Computed values

formula  space group  case  method  remark  bulk modulus [GPa]  observed
LuIn2Ga  No. 123  -  PET-MAD-S 1.6 (machine-learned potential)  -  63  -
FeHI  No. 194  -  SevenNet-0 (machine-learned potential)  not the ground state; doubtful: it relaxed to a cell whose proportions differ from the given one's by over 8%  36  -
CuNiAl3  No. 156  -  SevenNet-0 (machine-learned potential)  -  127  -
ErNbO4  No. 65  -  MACE-MPA-0 (machine-learned potential)  -  164  -
Ag2ZnO2  No. 14  -  MACE-MPA-0 (machine-learned potential)  -  74  -
Cd3Cu4O7  Imm2  -  SevenNet-0 (machine-learned potential)  -  89  -
Ag4AlVO6  No. 22  -  SevenNet-l3i5 (machine-learned potential)  -  93  -
MgPt2  No. 227  -  PBE  -  157  -
cubic perovskite NaMgF3  -  -  PET-MAD-S 1.6 (machine-learned potential)  -  80  NaMgF3 (Pnma): bulk modulus = 75.6 GPa (single crystal, Brillouin scattering)
Sn2SiGe3  No. 8  -  PET-OMAD-S (machine-learned potential)  -  56  -
Ge  No. 221  10 GPa  PBE  -  116  Ge (phase not stated) at ambient pressure: bulk modulus = 76.8 GPa (73 K, cubic, from single-crystal elastic constants)
Al3AsBi2  P3m1  -  PET-OMat-S (machine-learned potential)  -  45  -
rock salt HfN  No. 225  -  PET-OMAD-S (machine-learned potential)  -  264  bulk modulus = 260 GPa
Ti3GaN4  Pm-3m  -  PET-OMat-S (machine-learned potential)  -  251  -
AlMoN2  No. 164  -  revPBE  -  277  -
InGa2P3  No. 119  -  GFN1-xTB (tight binding)  -  72  -
Tl2Ga2Se3Te  No. 156  -  MACE-MPA-0+D3(BJ) (machine-learned potential)  -  27  -
Ta2V2CN3  No. 12  -  MACE-MPA-0 (machine-learned potential)  -  235  -
cubic PbHfO3  Pm-3m  -  PBE+U  -  162  PbHfO3 (orthorhombic perovskite, Pbam): bulk modulus = 142 GPa
PbGe15  No. 156  -  PET-OMat-S (machine-learned potential)  -  50  -
Lu2IrCoC2  No. 47  -  MACE-MPA-0 (machine-learned potential)  -  158  -
Cs3NbO8  I-42m  -  MACE-MPA-0 (machine-learned potential)  -  31  -
BaZrIn6  P4/mmm  -  PET-MAD-S 1.6 (machine-learned potential)  -  49  -
amakinite (H2FeO2)  -  -  rVV10  -  56  -
K5NBr2  No. 123  -  SevenNet-0 (machine-learned potential)  -  6  -
alpha-GeSe  Pnma  -  rVV10  -  29  bulk modulus = 37.9 GPa
Ru6Rh7Co  No. 156  -  MACE-MPA-0 (machine-learned potential)  -  304  -
ferroelectric orthorhombic HfO2  -  -  SevenNet-l3i5+D3(BJ) (machine-learned potential)  -  217  HfO2 (PbCl2 type, Pnma): bulk modulus = 340 GPa
Mn3CoB4  No. 6  -  PET-OMat-S (machine-learned potential)  -  248  -
ScNi2Se3F  No. 187  -  PET-OMat-S (machine-learned potential)  -  85  -
ZrGeN2  No. 123  -  PBEsol  -  195  -
NbW  No. 221  -  PBE  -  233  -